DFT results

| crystal | symmetry | case | method | remark | result | lab value |
|---|---|---|---|---|---|---|
| Ti3Ru2Pt(110) surface | #123 | film thickness 4.4 Å | r2SCAN+SOC | - | calculated VBM–CBM gap 0.00 eV | - |
| Cd3Hg2ZnSe6 | Pm | Al substituting for Hg (site 2 of 2), 1 in 4 | AM05 | - | calculated largest E_g near the Fermi energy 0.225 eV; calculated highest occupied to lowest unoccupied eigenvalue gap 0.000 eV | - |
| NbPd2(110) surface | #139 | film thickness 11.8 Å | HSEsol | - | work function 4.82 eV | - |
| caesium lead bromide(100) surface | #63 | film thickness 4.5 Å | r2SCAN | - | ionisation energy 6.15 eV | CsPbBr3 (Pnma): ionisation energy = 5.8 eV (film) |
| PdAg2F6 | #162 | neutral palladium antisite on the silver site, 27-atom supercell, elemental reference states | r2SCAN | - | ΔE_f 0.88 eV | - |
| BiRu3O6 | #146 | lead at the ruthenium position (site 2 of 3), 1-in-9 replacement | r2SCAN+rVV10 | - | energy of substitution 0.22 eV | - |
| Sc4SnGeO4 | #65 | - | MACE-MPA-0 (machine-learned potential) | - | volume 16.7 Å^3/atom | - |
| Zr3Mn2Au | P4/mmm | neutral Zr vacancy (14-fold site), 24-atom cell, from the pure elements | HSE06 | doubtful: it includes the strain energy of another functional's geometry | ΔE_f -2.98 eV | - |